DFT results

According to WC, a 2D sheet of ZrSiTe (remark: doubtful: differences from other cells or methods may come from unequal k-meshes, smearings or other settings; without LO-TO splitting) has a highest phonon wavenumber at q = 0 (without LO–TO splitting) of 331 cm⁻¹.
According to PET-OMat-S (machine-learned potential), PdPtSi in P4/nmm has a relative energy E_rel (reference: F-43m ordering) of 3.615 meV per atom.
At the PBEsol level, ZrLiSiAs in P4/nmm shows a mass density of 5.113 g/cm³, an average nearest-neighbor distance of 2.609 Å, an a-axis length of 3.627 Å, a unit-cell edge length c of 9.930 Å and an average distance from the Li site to its 8 nearest neighbors of 2.559 Å.
At the SevenNet-l3i5 (machine-learned potential) level, ordered Ge0.5Si0.5O2 in Pmn21 shows a volume per atom of 8.8 A^3/atom.
At the PET-OMat-S (machine-learned potential) level, TaLi3O4 in Pmn21 (uniaxial strain ∥ [001]: +1%) shows a volume per atom of 11.7 A^3/atom. When unstrained TaLi3O4 (C2/c) is measured, the volume is 9.43 Å³/atom (293 K, diffraction).
At the PBE level, CrAuTe2 in P-3m1 (under biaxial strain of +1% in the (11-20) plane) shows a volume per atom of 24.0 A^3/atom.
At the MACE-MPA-0 (machine-learned potential) level, InAlPBi in R3m (under biaxial strain of -4.5% in the (0001) plane) shows an energy relative to the unstrained structure of 35.41 meV per atom and a half-trace of the in-plane stress tensor (compression negative) of -4.358 GPa.
According to PET-OMat-S (machine-learned potential), Cu3Au in Pm-3m (using the AuAg3 cell parameters) has a Hill-averaged shear modulus GH of 4.87 GPa, a polycrystalline Young's modulus (Hill) of 13.97 GPa, a C11 of 46.33 GPa, a C12 of 29.96 GPa and a C44 of 3.39 GPa. As measured, unstrained Cu3Au (fcc, Fm-3m) has a Young's modulus of 114.74 GPa (polycrystal).
According to PBE, VNb4Si in P4/mcc has a formation energy of -0.14 eV/atom.
At the PET-OMat-S (machine-learned potential) level, ZrCr3N4 in Cmmm shows a volume per atom of 9.8 A^3/atom.
According to PBEsol, VMnO4 in Cmmm has a volume per atom of 9.4 A^3/atom.
According to PET-MAD-S 1.6+D3(BJ) (machine-learned potential), Ba3Cd2As4 in C2/m (-3.6% uniaxial strain along [010], other dimensions held) has an energy relative to the unstrained structure of 10.27 meV per atom and a uniaxial normal stress (compression negative) of -3.184 GPa.
According to PBEsol, MoCrO6 in P4/mmm has an electronic density of states near the Fermi level (within about 0.2 eV) of 0.473 states/eV per atom and a spin polarisation in the vicinity of the Fermi level of -16.92 %.
At the LDA level, HfMn6Sn6 in P6/mmm shows a magnetic moment per atom of 1.01 μ_B/atom.
At the PBEsol level, SnPbO3 in I4/m (under biaxial strain of -3% in the (001) plane) shows a strain component in the direction normal to (001) of 2.081 %.
At the PBEsol level, TiTaNbCo9 in P4mm (+2.4% biaxial strain in the (001) plane, other dimensions held) shows an electronic density of states near the Fermi level (within about 0.4 eV) of 1.244 states/eV per atom and a half-trace of the in-plane stress tensor (compression negative) of 12.30 GPa.
At the MACE-MPA-0 (machine-learned potential) level, body-centered cubic Nb shows a volume per atom of 18.2 A^3/atom. As measured, it has a volume of 17.98 Å³/atom (diffraction).
At the PET-OMat-S (machine-learned potential) level, ordered Mg0.5Zn0.5Te in P-4m2 shows a Hill-averaged shear modulus GH of 16.24 GPa, a polycrystalline Young's modulus (Hill) of 42.69 GPa, a C11 of 63.91 GPa, a C12 of 18.71 GPa, a C13 of 31.45 GPa and a C33 of 54.04 GPa.
According to PBEsol, MnNbC in Pnc2 (remark: without LO-TO splitting) has a highest phonon wavenumber at q = 0 (without LO–TO splitting) of 820 cm⁻¹.
At the r2SCAN level, Cu2Se in Cmcm shows an electronic density of states near the Fermi level (within about 0.2 eV) of 0.037 states/eV per atom.
At the PBE+D3(BJ) level, VWS2Se2 in P3m1 shows a magnetic moment per atom of 0.13 μ_B/atom.
According to PBE, NbTaCN in P-6 (under biaxial strain of -0.75% in the (11-20) plane) has an electronic density of states near the Fermi level (within about 0.4 eV) of 0.368 states/eV per atom, an energy relative to the unstrained structure of 2.409 meV per atom and a half-trace of the in-plane stress tensor (compression negative) of -4.005 GPa.
At the PET-MAD-S 1.6 (machine-learned potential) level, HfTiO4 in Pmmn (at 20 GPa) shows a volume per atom of 9.6 A^3/atom.
At the HSE06 level, a sheet of HfMoTe4 (+1.6% biaxial strain in its plane) (remark: doubtful: the k-mesh, or the interpolation on it, may be too coarse) shows an E_vac − EF of 5.50 eV.
According to PBE+D3(BJ), CdSn3Zn2O6 in P4mm has an a-axis length of 3.958 Å, a unit-cell edge length c of 11.94 Å, a mass density of 6.170 g/cm³ and an average nearest-neighbor distance of 2.143 Å.
At the PBEsol level, NiPd2PtSi4 in P4mm (under biaxial strain of -1.2% in the (001) plane) shows an energy relative to the unstrained structure of 3.742 meV per atom and a half-trace of the in-plane stress tensor (compression negative) of -3.690 GPa.
According to rev-vdW-DF2, Pb7GeO8 in Cm has an electron effective mass m* of 0.42 m_e.
According to LDA, AlIr2Ti in P4/mmm has an electronic density of states near the Fermi level (within about 0.2 eV) of 0.402 states/eV per atom and an average band velocity magnitude at EF of 5.101 10⁵ m/s.
According to HSE06@PBE, cubic perovskite CdCsF3 has a calculated band-gap energy of 5.23 eV.
According to GFN1-xTB (tight binding), a sheet of NbWZrS6 has an electronic density of states near the Fermi level (within about 0.2 eV) of 0.606 states/eV per atom.
At the PBEsol level, CuSbS2O8 in Pm (under biaxial strain of -2.4% in the (001) plane) shows a volume per atom of 12.4 A^3/atom.
According to r2SCAN, Ba2SrTi3O9 in Cmmm (at 4 GPa) has an electron effective mass m* of 0.61 m_e.